DFT (LDA) predicts that Rh4Au2Ni5 (space group P-1) has a density of states within about 0.4 eV of the Fermi level of 1.680 states/eV per atom, a spin polarisation near the Fermi level of -13.55 % and a largest spin moment on one atom of 0.367 μB.
hybrid DFT (HSE06) predicts that rhombohedral Al3AgCu3 (space group R3) has a density of states within about 0.4 eV of the Fermi level of 0.232 states/eV per atom.
WC gives cubic Cr5CuSe8 (space group F-43m) (-1.2% biaxial strain in the (001) plane) a density of states within about 0.4 eV of the Fermi level of 0.299 states/eV per atom, a spin polarisation near the Fermi level of 93.67 % and a largest spin moment on one atom of 3.467 μB.
DFT (r2SCAN) gives HgInGa4Se8 (space group P-42m) (-0.5% biaxial strain in the (001) plane) a density of states within about 0.4 eV of the Fermi level of 0.286 states/eV per atom, an energy relative to the unstrained cell of 0.279 meV/atom and a mean in-plane stress, positive in tension of -0.235 GPa.
hybrid DFT (HSE06) gives cubic Nb15Ti (space group Pm-3m) (+1.6% biaxial strain in the (110) plane) a density of states within about 0.4 eV of the Fermi level of 1.165 states/eV per atom, an energy relative to the unstrained cell of 2.105 meV/atom and a mean in-plane stress, positive in tension of -0.173 GPa.
hybrid DFT (HSE06) gives monoclinic Ir4Fe (space group C2/m) a density of states within about 0.4 eV of the Fermi level of 0.515 states/eV per atom and a largest spin moment on one atom of 3.557 μB.
v2-sregTM gives tetragonal phosphorus(V) iodide (PI5) (space group P4/nmm) (remark: doubtful) a density of states within about 0.4 eV of the Fermi level of 0.684 states/eV per atom.
HLE17 predicts that Ni3Au6Sn2Bi (space group P3m1) has a density of states within about 0.4 eV of the Fermi level of 0.451 states/eV per atom.
hybrid DFT (HSE06) predicts that trigonal Co7Rh5 (space group P3m1) has a density of states within about 0.4 eV of the Fermi level of 0.445 states/eV per atom, a spin polarisation near the Fermi level of -28.51 % and a largest spin moment on one atom of 2.289 μB.
DFT-PBEsol gives monoclinic ordered Ge1.25Si1.75C (space group Pm) (+2% uniaxial strain along [001]) a density of states within about 0.4 eV of the Fermi level of 0.126 states/eV per atom, an energy relative to the unstrained cell of 2.848 meV/atom and a uniaxial stress, positive in tension of 3.100 GPa.
DFT (LDA) gives tetragonal GaCdZn2Rh8Sc4 (space group I4/mmm) a density of states within about 0.4 eV of the Fermi level of 0.436 states/eV per atom.
DFT (r2SCAN) predicts that monoclinic Mo3Sr2O8 (space group C2/m) (on the lattice of Sr2Ti3O8) (remark: doubtful: a control may not isolate what it is meant to, or may not be quite as described) has a density of states within about 0.4 eV of the Fermi level of 0.565 states/eV per atom.
DFT (LDA) predicts that orthorhombic In3AgAu3Sb2 (space group C222_1) has a density of states within about 0.4 eV of the Fermi level of 0.358 states/eV per atom.
DFT (LDA) gives Zr3S2Se2Te2 (space group P3m1) (P3m1 order with 17% unlike pairs) a density of states within about 0.4 eV of the Fermi level of 0.304 states/eV per atom.
DFT (r2SCAN) gives CaCePd2As2 (space group Pmma) (-2.4% uniaxial strain along [001], other dimensions held) a density of states within about 0.4 eV of the Fermi level of 0.526 states/eV per atom, a spin polarisation near the Fermi level of 43.47 % and a largest spin moment on one atom of 0.727 μB.
rev-vdW-DF2 gives trigonal ordered Ta0.25Nb0.75S1.25Te0.75 (space group P3m1) a density of states within about 0.4 eV of the Fermi level of 0.719 states/eV per atom.
DFT (r2SCAN) gives monoclinic IrCoTi8 (space group P2_1/m) (+1.5% shear strain between [001] and [100]) a density of states within about 0.4 eV of the Fermi level of 1.181 states/eV per atom, an energy relative to the unstrained cell of 0.750 meV/atom and a shear stress of 1.000 GPa.
DFT (r2SCAN) gives trigonal Ni4Pt3Ge4 (space group P3m1) a density of states within about 0.4 eV of the Fermi level of 0.420 states/eV per atom.
DFT (r2SCAN) predicts that trigonal ordered TaW0.5Mo0.5Co4 (space group P3m1) has a density of states within about 0.4 eV of the Fermi level of 1.125 states/eV per atom, a spin polarisation near the Fermi level of -26.03 %, a shear modulus (Hill average) of 81.40 GPa, a Young's modulus (Hill average) of 216.6 GPa, an elastic constant C11 of 348.4 GPa and an elastic constant C12 of 174.7 GPa.
In the lab, GaCr2N (P63/mmc) shows an ordered moment of 1.56 μB (for Cr, 6 K, neutron powder diffraction). PBEsol+SOC predicts that rhombohedral GaCr2N (space group R3m) (spins alternating (11-20) planes) has a density of states within about 0.4 eV of the Fermi level of 0.827 states/eV per atom, a largest spin moment on one atom of 1.380 μB, a largest orbital moment on one atom, in size of 0.009 μB and an energy relative to the ferromagnetic start of -24.97 meV per Cr atom.
DFT (r2SCAN) gives orthorhombic Ni4Fe5Si3 (space group Imm2) (Imm2 order with 67% unlike pairs) a density of states within about 0.4 eV of the Fermi level of 0.540 states/eV per atom, a spin polarisation near the Fermi level of -33.52 % and a largest spin moment on one atom of 2.917 μB.
DFT (r2SCAN) gives monoclinic Sn5Co2Sc4 (space group C2/m) a density of states within about 0.4 eV of the Fermi level of 0.575 states/eV per atom.
DFT (r2SCAN) gives tetragonal Pt9MnSc2 (space group I4/mmm) (I4/mmm order with 67% unlike pairs) (remark: not the ground state) a density of states within about 0.4 eV of the Fermi level of 0.710 states/eV per atom, a spin polarisation near the Fermi level of 11.55 %, a largest spin moment on one atom of 4.242 μB and an energy relative to the P4/mmm order of 10.72 meV/atom.
DFT-PBEsol gives trigonal ordered In2.5Al0.5N2Sb (space group P3m1) a density of states within about 0.4 eV of the Fermi level of 0.279 states/eV per atom.
DFT (LDA) gives orthorhombic CuAg2AsSe4 (space group Aem2) a density of states within about 0.4 eV of the Fermi level of 0.527 states/eV per atom.
DFT (r2SCAN) predicts that trigonal Co3CrSb4 (space group P-3m1) (spins 120° spiral) has a density of states within about 0.4 eV of the Fermi level of 0.562 states/eV per atom and a largest spin moment on one atom of 3.050 μB.
DFT (r2SCAN) predicts that trigonal FeOsSrO6 (space group P-31m) (remark: not the ground state) has a density of states within about 0.4 eV of the Fermi level of 0.416 states/eV per atom, a spin polarisation near the Fermi level of -28.46 % and a largest spin moment on one atom of 2.396 μB.
DFT-PBEsol gives orthorhombic CrScB4 (space group Cmmm) a density of states within about 0.4 eV of the Fermi level of 0.262 states/eV per atom.
DFT (LDA) gives Fe13Ga3 (space group Amm2) (at 10 GPa) a density of states within about 0.4 eV of the Fermi level of 1.000 states/eV per atom, a spin polarisation near the Fermi level of -11.76 % and a largest spin moment on one atom of 2.265 μB.
DFT-PBEsol predicts that orthorhombic Sc4SbTe3 (space group Cmmm) has a density of states within about 0.4 eV of the Fermi level of 0.648 states/eV per atom and an energy relative to the I4/mmm order of 0.210 meV/atom.
EV93 gives monoclinic AgLa2Sb2O (space group C2/m) a density of states within about 0.4 eV of the Fermi level of 0.157 states/eV per atom.
WC predicts that L12 Pd3Fe (no spin) has a density of states within about 0.4 eV of the Fermi level of 2.207 states/eV per atom and an energy relative to the ferromagnetic start of 1375 meV per Fe atom.